According to DFT (PBE), Al<sub>4</sub>As<sub>5</sub>Ga (R3m) has a lattice constant a of 4.058 Å, a lattice constant c of 49.63 Å, a density of 3.888 g/cm³, a mean distance to the nearest neighbour of 2.482 Å, a shortest distance from As to its first shell of neighbours of 2.479 Å and a longest distance from As to its first shell of neighbours of 2.490 Å.
According to PBE+U, EuF<sub>6</sub>O<sub>4</sub>Zr<sub>3</sub> (Fm-3m) has a lattice constant a of 11.02 Å.
At the DFT (PBEsol) level, AsIn<sub>2</sub>P (P-4m2) (-1.2% biaxial strain in the (001) plane) shows a lattice constant a of 4.179 Å, a lattice constant c of 6.057 Å, a density of 5.267 g/cm³, a mean distance to the nearest neighbour of 2.566 Å, a shortest distance from In to its first shell of neighbours of 2.552 Å and a longest distance from In to its first shell of neighbours of 2.610 Å.
Measurements on BiFeO3 (R3c) find a = 5.571, c = 13.868 Å (rhombohedrally distorted perovskite, single crystal, 300 K, hexagonal setting, single-crystal X-ray diffraction) and a density of 8.33 g/cm³ (rhombohedral R3c, powder, X-ray density, XRD Rietveld). At the DFT (PBE) level, rhombohedral BiFeO<sub>3</sub> (R3c) shows a lattice constant a of 5.629 Å, a lattice constant c of 14.03 Å, a density of 8.096 g/cm³, a mean distance to the nearest neighbour of 2.033 Å, a shortest distance from Fe to its first shell of neighbours of 1.967 Å and a longest distance from Fe to its first shell of neighbours of 2.162 Å.
At the DFT (PBEsol) level, a two-dimensional (2D) nanosheet of BrGe<sub>2</sub>P shows a lattice constant a of 3.729 Å, a lattice constant b of 4.421 Å, a mean distance to the nearest neighbour of 2.480 Å, a height between the outermost atoms of 8.470 Å, a shortest distance from Br to its first shell of neighbours of 2.659 Å and a longest distance from Br to its first shell of neighbours of 2.659 Å.
When Al2Ru (Fddd) is measured, a = 4.715 Å (on the paper's own axes). When unstrained Al2Ru (Fddd) is measured, the density is 6.206 g/cm³ (X-ray). According to DFT (r2SCAN), TiSi2-type Al<sub>2</sub>Ru (+1% uniaxial strain along [100]) has a lattice constant a of 4.751 Å, a lattice constant b of 7.965 Å, a lattice constant c of 8.761 Å, a density of 6.212 g/cm³, a mean distance to the nearest neighbour of 2.569 Å and a shortest distance from Ru to its first shell of neighbours of 2.569 Å.
According to DFT (PBEsol), GeSnTe<sub>2</sub> (R-3m) has a lattice constant a of 4.305 Å, a lattice constant c of 21.19 Å, a density of 6.540 g/cm³, a mean distance to the nearest neighbour of 3.013 Å, a shortest distance from Sn to its first shell of neighbours of 3.127 Å and a longest distance from Sn to its first shell of neighbours of 3.127 Å.
According to DFT (r2SCAN), Al<sub>2</sub>AsIn<sub>4</sub>N<sub>4</sub>P (Cm) (+2% uniaxial strain along [010]) has a lattice constant a of 13.15 Å, a lattice constant b of 3.768 Å, a lattice constant c of 8.723 Å, a density of 5.390 g/cm³, a mean distance to the nearest neighbour of 2.092 Å and a shortest distance from As to its first shell of neighbours of 2.368 Å.
At the DFT (PBEsol) level, PdPtSe<sub>4</sub> (P2<sub>1</sub>/c) (+1.6% uniaxial strain along [001]) shows a lattice constant a of 7.456 Å, a lattice constant b of 5.765 Å, a lattice constant c of 5.958 Å, a density of 8.006 g/cm³, a mean distance to the nearest neighbour of 2.430 Å and a shortest distance from Se to its first shell of neighbours of 2.401 Å.
Experimentally, AlSb (sphalerite, F-43m) has a density of 4.218 g/cm³. According to DFT (PBE), wurtzite AlSb has a lattice constant a of 4.395 Å, a lattice constant c of 7.232 Å, a density of 4.083 g/cm³ and a mean distance to the nearest neighbour of 2.696 Å.
At the PBE+D3(BJ) level, Ga5Te3S2 (I4/mmm) (at 2 GPa) shows a lattice constant a of 3.930 Å, a lattice constant c of 27.87 Å, a density of 6.136 g/cm³, a mean distance to the nearest neighbour of 2.632 Å, a shortest distance from Te to its first shell of neighbours of 2.779 Å and a longest distance from Te to its first shell of neighbours of 2.819 Å.
According to DFT (PBE), CNNb<sub>2</sub> (Pmm2) has a lattice constant a of 2.868 Å, a lattice constant b of 3.014 Å, a lattice constant c of 5.203 Å, a density of 7.819 g/cm³, a mean distance to the nearest neighbour of 2.244 Å and a shortest distance from N to its first shell of neighbours of 2.252 Å.
Experimentally, La2O3 (P-3m1) has a = 3.938 Å and a density of 6.58 g/cm³. According to DFT (LDA), La2O3 (P-3m1) has a lattice constant a of 3.885 Å, a lattice constant c of 5.950 Å, a density of 6.957 g/cm³, a mean distance to the nearest neighbour of 2.403 Å, a shortest distance from O to its first shell of neighbours of 2.336 Å and a longest distance from O to its first shell of neighbours of 2.671 Å.
At the DFT (r2SCAN) level, Si<sub>6</sub>TiWZr (P2) (+0.75% biaxial strain in the (001) plane) shows a lattice constant a of 4.811 Å, a lattice constant b of 6.638 Å, a lattice constant c of 4.774 Å, a density of 6.154 g/cm³, a mean distance to the nearest neighbour of 2.568 Å and a shortest distance from W to its first shell of neighbours of 2.583 Å.
According to DFT (r2SCAN), GePb<sub>3</sub>Sn<sub>2</sub> (Imm2) (+1.5% biaxial strain in the (010) plane) has a lattice constant a of 4.756 Å, a lattice constant b of 13.88 Å, a lattice constant c of 6.735 Å, a density of 6.961 g/cm³, a mean distance to the nearest neighbour of 2.828 Å and a shortest distance from Sn to its first shell of neighbours of 2.937 Å.
At the DFT (PBEsol) level, Sn2GeSi3N8 (Pm) (-0.5% biaxial strain in the (001) plane) shows a lattice constant a of 7.993 Å, a lattice constant b of 3.069 Å, a lattice constant c of 8.118 Å, a density of 4.794 g/cm³, a mean distance to the nearest neighbour of 1.789 Å and a shortest distance from Si to its first shell of neighbours of 1.724 Å.
At the r2SCAN+D3(BJ) level, Al<sub>2</sub>GeO<sub>6</sub>Zn (P-6m2) (at 1.5 GPa) shows a lattice constant a of 3.117 Å, a lattice constant c of 12.04 Å, a density of 4.722 g/cm³, a mean distance to the nearest neighbour of 1.840 Å, a shortest distance from O to its first shell of neighbours of 1.799 Å and a longest distance from O to its first shell of neighbours of 1.895 Å.
Experiment gives Fe2Ti (P63/mmc) a = 4.78, c = 7.81 Å (C14 (MgZn2 type)). At the DFT (PBEsol) level, C14 Fe<sub>2</sub>Ti shows a lattice constant a of 4.642 Å, a lattice constant c of 7.632 Å, a density of 7.441 g/cm³ and a mean distance to the nearest neighbour of 2.429 Å.
According to DFT (PBE), a sheet of BiSbTe3 has a lattice constant a of 4.358 Å, a lattice constant b of 7.570 Å, a mean distance to the nearest neighbour of 3.041 Å and a height between the outermost atoms of 7.500 Å.
According to DFT (PBEsol), L10 GaTi (+2.4% biaxial strain in the (001) plane) has a lattice constant a of 2.843 Å, a lattice constant c of 3.823 Å, a density of 6.320 g/cm³, a mean distance to the nearest neighbour of 2.774 Å, a shortest distance from Ga to its first shell of neighbours of 2.774 Å and a longest distance from Ga to its first shell of neighbours of 2.843 Å.
According to DFT (PBE), CdZn3S4 (Cm) (at 12 GPa) has a lattice constant a of 13.96 Å, a lattice constant b of 3.729 Å, a lattice constant c of 6.489 Å, a density of 4.824 g/cm³, a mean distance to the nearest neighbour of 2.279 Å and a mean distance from the S site to its 4 nearest neighbours of 2.307 Å.
At the DFT (PBEsol) level, Cs<sub>4</sub>S<sub>5</sub>V<sub>2</sub> (Cm) (-1.6% biaxial strain in the (010) plane) shows a lattice constant a of 11.65 Å, a lattice constant b of 7.924 Å, a lattice constant c of 9.292 Å, a density of 3.080 g/cm³, a mean distance to the nearest neighbour of 2.620 Å and a shortest distance from V to its first shell of neighbours of 2.155 Å.
At the DFT (PBEsol) level, Zn2AgBiO4 (Pmc21) (+4.5% biaxial strain in the (001) plane) shows a lattice constant a of 3.198 Å, a lattice constant b of 11.96 Å, a lattice constant c of 5.997 Å, a density of 7.408 g/cm³, a mean distance to the nearest neighbour of 2.074 Å and a shortest distance from O to its first shell of neighbours of 2.041 Å.
At the DFT (LDA) level, Li<sub>2</sub>NbO<sub>6</sub>Sb (R3) (R3 order with 46% unlike pairs) shows a lattice constant a of 5.185 Å, a lattice constant c of 13.91 Å, a density of 4.992 g/cm³ and a mean distance to the nearest neighbour of 1.962 Å.